Calculated properties

rhombohedral Cu9S5; DFT-PBEsol; ΔH_f: -0.12 eV atom⁻¹
alpha-ThSi2-type LaGe2 (I41/amd); DFT (r2SCAN); ΔH_f: -0.75 eV atom⁻¹
Fe2BiO (I41/amd); DFT (r2SCAN); ΔH_f: -0.31 eV atom⁻¹
Ti10Sn3Sb3 (P-62m); DFT-PBEsol; ΔH_f: -0.48 eV atom⁻¹
Ru2Ba3O7 (I4/mmm); DFT (r2SCAN); ΔH_f: -2.20 eV atom⁻¹
MnFeB2 (Pmc21); DFT (r2SCAN); ΔH_f: -0.37 eV atom⁻¹
Ga2Ag2Te3S (C2); DFT (r2SCAN); ΔH_f: -0.39 eV atom⁻¹
Fe4MnVSi2 (R-3m); DFT (r2SCAN); ΔH_f: -0.28 eV atom⁻¹
RhIr5 (P4/mmm); r2SCAN+rVV10; ΔH_f: -0.01 eV atom⁻¹
CuLiO2 (C2/m); DFT (r2SCAN); ΔH_f: -1.25 eV atom⁻¹
MnLaSrSbO6 (Pc); hybrid DFT (HSE06); ΔH_f: -2.50 eV atom⁻¹
GaMnNi2 (I4/mmm); DFT (r2SCAN); ΔH_f: -0.39 eV atom⁻¹ [measured: GaMnNi2 (Fm-3m): formation enthalpy = -119 kJ/mol (give or take 0.04, by high-temperature direct reaction calorimetry)]
Ruddlesden–Popper Ti2Sr3O7; r2SCAN+U+rVV10; ΔH_f: -3.43 eV atom⁻¹
Zn4Ni3Li2 (P-3m1); DFT-PBEsol; ΔH_f: -0.21 eV atom⁻¹
AlGeS (Cmcm); DFT (r2SCAN); ΔH_f: -0.59 eV atom⁻¹
CuGd3O6 (R-3); r2SCAN+U+rVV10; ΔH_f: -2.94 eV atom⁻¹
NbCo2Pd (R-3m); DFT (r2SCAN); ΔH_f: -0.12 eV atom⁻¹
Pb2Rb2O3 (I213); r2SCAN+rVV10; ΔH_f: -1.43 eV atom⁻¹
Cr2HgSe3S (Imm2); DFT (r2SCAN); ΔH_f: -0.73 eV atom⁻¹
V3Ba2O9 (P21); DFT (r2SCAN); ΔH_f: -2.96 eV atom⁻¹
BiAg3Te3 (R-3); DFT (r2SCAN); ΔH_f: -0.13 eV atom⁻¹
GeSeS (P21/c); HSE06+D3; ΔH_f: -0.34 eV atom⁻¹
GaLiSi (F-43m); DFT (r2SCAN); ΔH_f: -0.21 eV atom⁻¹
MnLaSbO6 (P312); DFT (r2SCAN); ΔH_f: -2.43 eV atom⁻¹
Co2Sc6Ge (Immm); DFT (r2SCAN); ΔH_f: -0.36 eV atom⁻¹
NiMn3Nb2 (P63/mmc); DFT (r2SCAN); ΔH_f: -0.09 eV atom⁻¹
Zr2S3 (C2/m); DFT (r2SCAN); ΔH_f: -1.87 eV atom⁻¹
Ca3SrO4 (Pm-3m); DFT (r2SCAN); ΔH_f: -3.12 eV atom⁻¹
Li3Ni4Cu (Pmna); DFT (r2SCAN); ΔH_f: 0.03 eV atom⁻¹
defect chalcopyrite magnesium gallium selenide; DFT (r2SCAN); ΔH_f: -0.94 eV atom⁻¹
TiSb2 (I4/mcm); DFT (r2SCAN); ΔH_f: -0.42 eV atom⁻¹
NbZr3C4 (R-3m); DFT (r2SCAN); ΔH_f: -0.92 eV atom⁻¹